DFT results

At the DFT (PBEsol) level, LaMnGe in P4/nmm (-2% uniaxial deformation along [001]) shows a unit-cell edge length a of 4.094 angstrom, a lattice parameter c of 7.265 angstrom, a mass per unit volume of 7.268 g cm⁻³, a mean distance to the closest neighbouring atom of 2.663 angstrom, a shortest Mn–neighbor distance in the first coordination shell of 2.468 angstrom and a longest center-to-vertex distance in the Mn coordination polyhedron of 2.468 angstrom. In experiments on unstrained LaMnGe (P4/nmm), a = 4.254 Å.
According to rev-vdW-DF2, Hf3SSe3Te2 in Cm has a mean distance between the hafnium site and the 6 closest atoms of 2.723 angstrom.
According to PET-OMat-S (machine-learned potential), Nb2MnAu9 in P4/mmm has an elastic tensor component C44 of 23.75 GPa, a Poisson's ratio (Voigt–Reuss–Hill average) of 0.436, a longitudinal sound velocity v_l (polycrystalline) of 3.200 km s⁻¹, a transverse acoustic velocity v_T in polycrystalline form of 1.079 km s⁻¹ and a Debye temperature from elastic constants of 139.5 K.
According to DFT (PBEsol), HfSeI2 in R3m (remark: doubtful: it relaxed to a cell whose proportions differ from the given one's by over 8%) has a heat of formation of -0.62 eV/atom.
According to HSE06 hybrid DFT, fergusonite LaNbO4 (under +1.5% shear between [100] and [010]) has a mean distance to the closest neighbouring atom of 1.961 angstrom, a shortest Nb–neighbor distance in the first coordination shell of 1.839 angstrom and a longest center-to-vertex distance in the Nb coordination polyhedron of 1.894 angstrom.
At the MACE-MPA-0 (machine-learned potential) level, HgGaC4N4S4 in I-4 (remark: doubtful: it relaxed to a cell whose proportions differ from the given one's by over 8%; without LO-TO splitting) shows a highest optical phonon frequency at Γ of 2170 1/cm.
At the HSE12s level, A15 V3Sn in Pm-3n shows a calculated band gap E_g of 0.00 eV. In experiments on it, the band gap is 0 eV (a metal, no gap).
At the rev-vdW-DF2 level, CuGaSTe in R3m shows a DOS near E_F (about ±0.2 eV) of 0.229 states/eV per atom and an average electron speed at the Fermi level of 3.052 10⁵ m/s.
At the HSE06+D3(BJ) level, W3ZrS7Te in P3m1 (under an applied pressure of 2 GPa) shows a calculated band gap E_g of 0.00 eV.
At the r2SCAN meta-GGA level, AgCrTe2 in R-3m shows a heat of formation of -0.26 eV/atom.
At the r2SCAN meta-GGA level, Y8Pd in P-62m shows a DOS near E_F (about ±0.2 eV) of 1.269 states/eV per atom.
At the HSE06 hybrid DFT level, Fe3Ge2 in R-3m (120° spin structure) shows a DOS near E_F (about ±0.2 eV) of 0.402 states/eV per atom and a max. atomic spin moment m_s of 2.559 μ_B.